Ca3Ce3Sn2 intermetallic [Pmmm] was studied in PET-OMat-S (machine-learned potential), where its average volume per atom equals 29.8 Å3/atom.
Within GFN1-xTB (tight binding), ordered In0.5Al0.5P [P-4m2] is found to have a lowest optical phonon frequency at Γ (imaginary shown as negative) of 67.51 cm^-1.
zinc telluride was studied in PBE, where its average volume per atom equals 29.7 Å3/atom. In the lab, it shows a volume of 28.22 Å³/atom (diffraction).
BeGa intermetallic [P-6m2] (under 8 GPa) was studied in PBE+D3(BJ), where its density of states within about 0.2 eV of the Fermi energy equals 0.325 states/eV per atom.
MnFeNi6 intermetallic [P4/mmm] (lattice fixed to that of MnFePd6) was studied in LDA, where its computed energy band gap equals 0.00 eV.
Within LDA, ordered Sn0.5Ge0.5O [P4/nmm] ((001) plane strained biaxially by +3%) is found to have a lowest optical phonon frequency at Γ (imaginary shown as negative) of -105.1 cm^-1.
LiBiHf2O6 [C2/m] (-1.6% biaxial strain in the (001) plane) was studied in PBE, where its harmonic mean of the directional hole effective masses equals 2.132 m_0, its strain energy per atom equals 3.754 meV/atom and its mean in-plane normal stress in the tension-positive convention equals -2.250 GPa.
RuCuAl4 [P4/nmm] (+2% biaxial strain in the (001) plane, other dimensions held) was studied in PET-OMat-S (machine-learned potential) (remark: without LO-TO splitting), where its maximum zone-center phonon frequency (no LO-TO splitting) equals 296 cm^-1.
Within SCAN, Sr2ZrRuO6 [I4/m] is found to have a net magnetization of 0.00 Bohr magnetons per atom.
AuCu3Sn4 intermetallic [Pmma] was studied in vdW-DF-cx, where its density of states within about 0.4 eV of the Fermi energy equals 0.340 states/eV per atom.
KCu2TaSe4 (potassium copper tantalum selenide) [Ama2] ((010) plane strained biaxially by +2%) was studied in WC, where its computed smallest direct gap equals 1.825 eV.
ordered NaMnAs0.5Sb0.5 [P4mm] (-2.25% biaxial (001) strain at constant perpendicular cell length) was studied in PBEsol, where its maximum local spin moment equals 3.335 Bohr magnetons, its strain energy per atom equals 6.788 meV/atom and its mean in-plane normal stress in the tension-positive convention equals -2.320 GPa.
Rb3TiF7 (rubidium titanium fluoride) [P4/mbm] ((001) plane strained biaxially by +1%) was studied in PBE, where its unit-cell parameter a equals 8.380 Å, its c-axis length equals 5.995 Å, its D_calc equals 3.449 g/cc, its average nearest-neighbour interatomic distance equals 2.264 Å, its shortest Rb nearest-neighbour distance equals 2.833 Å and its maximum first-shell bond length around rubidium equals 3.150 Å. As measured, unstrained Rb3TiF7 (P4/mbm) has a = 8.202, c = 5.979 Å (diffraction). As measured, unstrained Rb3TiF7 (phase not stated) has a density of 3.63 g/cm³.
Within optB88-vdW, Ti2TaNbSi8 [Cm] (+0.5% uniaxial strain along [001]) is found to have a density of states within about 0.4 eV of the Fermi energy of 0.397 states/eV per atom.
Within PBEsol, a nanosheet of Bi2Se2Te (remark: doubtful) is found to have an electron affinity of 5.05 eV.
Within PBEsol, ordered HfGe0.5Si0.5O4 [C2] is found to have an average nearest-neighbor distance at the 4-coordinate Hf site of 1.923 Å.